Simulation summary

Ta2Si3C5 (space group R3m, rhombohedral) was studied in DFT (PBE), where its electronic density of states near the Fermi level (within about 0.2 eV) equals 0.455 states/eV per atom.
Within DFT (PBEsol), Co2ZrSi2 (space group I4/mmm) is found to have an electronic density of states near the Fermi level (within about 0.2 eV) of 0.513 states/eV per atom, a direction-averaged ωp of 4.400 eV, an ωp (basal plane) of 3.671 eV, a free-carrier plasma energy in the c direction of 5.578 eV, a product of resistivity and electron mean free path, averaged over directions of 12.33 10⁻¹⁶ Ω m² and a resistivity–mean free path product in the basal plane of 16.36 10⁻¹⁶ Ω m².
SnNi2Ag (space group Pmm2, orthorhombic) was studied in DFT (PBE), where its electronic density of states near the Fermi level (within about 0.2 eV) equals 0.592 states/eV per atom.
Zn2Ca (space group P6/mmm, hexagonal) (under biaxial strain of -2% in the (0001) plane) was studied in PBE+D3(BJ), where its electronic density of states near the Fermi level (within about 0.2 eV) equals 0.658 states/eV per atom and its mean Fermi velocity ⟨vF⟩ equals 6.645 10⁵ m/s.
PtPdSi2 (space group Pmn21, orthorhombic) was studied in PW91, where its electronic density of states near the Fermi level (within about 0.2 eV) equals 0.268 states/eV per atom.
Within DFT (PBE), CsCl-type MgY is found to have an electronic density of states near the Fermi level (within about 0.2 eV) of 1.257 states/eV per atom and a mean Fermi velocity ⟨vF⟩ of 2.959 10⁵ m/s.
Measurements on YTiO3 (Pnma) find an ordered moment of 0.753 μB (for Ti, the component along the 7.6 Å axis, at 2 K, by neutron diffraction, on a powder). YTiO3 (space group R-3c) (on the lattice of YAlO3) was studied in DFT (PBE), where its electronic density of states near the Fermi level (within about 0.2 eV) equals 0.434 states/eV per atom and its maximum local spin moment equals 0.466 μB.
Re2CuAl (space group Pmmm) was studied in DFT (PBE), where its electronic density of states near the Fermi level (within about 0.2 eV) equals 0.871 states/eV per atom and its mean Fermi velocity ⟨vF⟩ equals 4.562 10⁵ m/s.